Calculated properties

| compound | space group | theory | cell volume per atom [A^3/atom] | expt. |
|---|---|---|---|---|
| ZnMg2CdO4 | Amm2 | MACE-MPA-0+D3(BJ) (machine-learned potential) | 13.6 | - |
| 3R-WS2 | R3m | PBE+D3(BJ) | 17.4 | volume 17.74 Å³/atom (diffraction) |
| PtPdTe4 | P21/c | PET-MAD-S 1.6+D3(BJ) (machine-learned potential) | 24.5 | - |
| hexagonal close-packed Zr | - | EAM (force field) | 23.4 | volume 23.28 Å³/atom (diffraction) |
| TiO2-II | - | DFT-PBEsol | 10.2 | TiO2 (P42/mnm): volume 10.40 Å³/atom (diffraction) |
| In6Te2Se3S | Cm | PET-OMAD-S+D3(BJ) (machine-learned potential) | 28.9 | - |
| ZrBeB | P-6m2 | PET-MAD-S 1.6 (machine-learned potential) | 11.8 | - |
| rock-salt ZrN | Fm-3m | DFT-PBE | 12.1 | volume 11.99 Å³/atom (diffraction) |